| Compound | Symmetry | Case | Method | Remark | Result | lab value |
|---|---|---|---|---|---|---|
| PdPtGe | P3m1 | (11-20) surface, 8.1 Å film | LDA | doubtful | electronic density of states near the Fermi level (within about 0.2 eV) 0.503 states/eV per atom | - |
| Ru4FeGa5 (110) | P4/mmm | 8.4 Å film | HSE06 | - | net magnetic moment μ 0.39 Bohr magnetons per atom | - |
| AgNi2AsO6 | R3 | neutral As vacancy (V_As), 40-atom cell, from the pure elements | MS1 | doubtful: it includes the strain energy of another functional's geometry | defect formation energy 6.94 eV | - |
| Ti6NiBi2 | P31m | neutral Ti vacancy (V_Ti) (13-fold site), 27-atom cell, from the pure elements | HSE06 | doubtful: it includes the strain energy of another functional's geometry | defect formation energy 1.83 eV | - |
| HgZn3Se3Te | P3m1 | - | HSE06 | - | computed largest gap near EF 0.338 eV; computed HOMO-LUMO energy gap ΔEHL 0.338 eV | - |
| TiMoGe4 | C2/m | Sc atom occupying a Ti lattice site (Sc_Ti), 1 in 6 | r2SCAN+D3(BJ) | - | electronic density of states near the Fermi level (within about 0.4 eV) 0.374 states/eV per atom | - |
| Mg2Sc6O (111) | Fm-3m | 15.6 Å film | r²SCAN | - | electronic density of states near the Fermi level (within about 0.2 eV) 0.951 states/eV per atom | - |
| AuIn3SnSb | Pmm2 | - | r2SCAN+D3(BJ) | - | electronic density of states near the Fermi level (within about 0.4 eV) 0.478 states/eV per atom | - |
| Cu3VS3Te | R3m | Bi substituting for Te, 1 in 4 | r²SCAN | - | unit cell dimension a 7.945 angstrom; c-axis length 9.165 angstrom; average nearest-neighbor distance at the 4-coordinate dopant site 2.673 angstrom; change in average atomic volume 0.224 % | - |
| Sr4SiGe3F4 | Pm | - | HSE06 | - | volume 20.8 Å^3/atom | - |
| Ti3Fe2Pd | P4/mmm | (110) surface, 10.1 Å film | HSE06 | - | computed bandgap energy 0.00 eV | - |
| Mo3Al8 | C2/m | vanadium atom occupying a Mo lattice site (11-fold site), 1 in 9 | r²SCAN | - | electronic density of states near the Fermi level (within about 0.4 eV) 0.258 states/eV per atom | - |
| HgGeSe (010) | P2_1/m | 5.9 Å film | HISS+SOC | - | electron affinity 3.89 eV | - |
| Al4P2AsSb | I-4 | C atom occupying a P lattice site (C_P) (site 1 of 2), 1 in 8 | PBEsol | - | computed largest gap near EF 0.961 eV; computed HOMO-LUMO energy gap ΔEHL 0.000 eV | - |
| In2Al3PAs4 | R3m | neutral As vacancy (V_As) (next to 4 In), 40-atom cell, from the pure elements | r²SCAN | doubtful | defect formation energy 2.54 eV | - |
| FeCoNi2 (11-20) | P-3m1 | 7.4 Å film | EV93 | - | net magnetic moment μ 1.48 Bohr magnetons per atom | - |
| Cd3Zn5S4Se4 | P3m1 | - | HSE06 | - | computed largest gap near EF 1.764 eV; computed HOMO-LUMO energy gap ΔEHL 1.764 eV | - |
| BaMgSi (010) | Pnma | 9.5 Å film | HISS+SOC | - | computed minimum vertical band gap 0.594 eV | - |
| CoMn2TiO6 | R3 | Sn atom occupying a Mn lattice site (Sn_Mn) (site 1 of 2), 1 in 8 | PBEsol | doubtful: the moment doesn't fit the electron count, so bands are partly filled on this k-mesh | net spin magnetisation per cell 20.13 μ_B; highest spin moment of any atom 3.763 μ_B | - |
| Zr2PdSi2 | P4/mbm | neutral Pd on the Zr site (Pd_Zr), 40-atom cell | r²SCAN | - | average nearest-neighbor outward relaxation at the defect site -0.023 angstrom; largest atomic shift in the host crystal 0.108 angstrom | - |
| Zr4RuRh | P4/mmm | - | HSE06 | - | electronic density of states near the Fermi level (within about 0.4 eV) 0.620 states/eV per atom | - |
| bismuth oxytelluride | I4/mmm | Co atom occupying a Bi lattice site (Co_Bi), 1 in 10 | PBEsol+DMFT | - | maximum long-time d-shell magnetic moment in the paramagnetic phase 2.851 μ_B; largest instantaneous d-shell moment m_inst 2.883 μ_B | - |
| NbMo2Se2Te4 | P3m1 | I atom occupying a Te lattice site (I_Te) (site 3 of 4), 1 in 16 | rVV10 | - | energy of substitution 0.10 eV | - |
| In3Al2Sb5 | I-4m2 | (100) surface, 6.8 Å film | HSE06 | - | surface energy σ 0.52 J/m² | - |
| Pt2Cu (001) | I4/mmm | 5.6 Å film | r²SCAN | - | average nearest-neighbor distance 2.624 angstrom; film thickness measured between the outermost atomic centers 3.537 angstrom; min. internuclear distance 2.624 angstrom | - |
| LaCu2BiO2Te2 | P4mm | - | HSE06 | - | computed largest gap near EF 0.684 eV; computed HOMO-LUMO energy gap ΔEHL 0.684 eV | - |
| CdHg6Te7 | P1 | neutral Hg vacancy (V_Hg) (site 2 of 6), 28-atom cell, from the pure elements | HSE06 | doubtful: it includes the strain energy of another functional's geometry | defect formation energy 1.83 eV | - |
| Rb2TeBr4I2 | I4/m | neutral Te vacancy, 36-atom cell | r²SCAN | - | average nearest-neighbor outward relaxation at the defect site -0.427 angstrom; largest atomic shift in the host crystal 2.299 angstrom | - |
| LaPdCd (10-10) | P-62m | 13.2 Å film | r2SCAN+D3(BJ)-ATM+SOC | - | workfunction 2.88 eV | - |
| Cs2ZrCl4Br2 (110) | C2/m | 12.7 Å film | r²SCAN | - | ionisation energy 6.27 eV | - |
| α-sodium trioxovanadate(V) | - | Cd atom occupying a Na lattice site (Cd_Na) (site 2 of 2), 1 in 8 | r²SCAN | - | unit cell dimension a 10.55 angstrom; b-axis length 9.540 angstrom; c-axis length 5.881 angstrom; average nearest-neighbor distance at the 6-coordinate dopant site 2.478 angstrom; change in average atomic volume 0.635 % | - |
| zirconium diselenide | P6_3mc | atomically thin sheet, 3 layers | LDA | doubtful: the smearing may have much effect on the result | electron affinity 5.59 eV | ZrSe2 (P-3m1): electron affinity = 5.02 eV ((001) face, photoemission threshold minus known band gap) |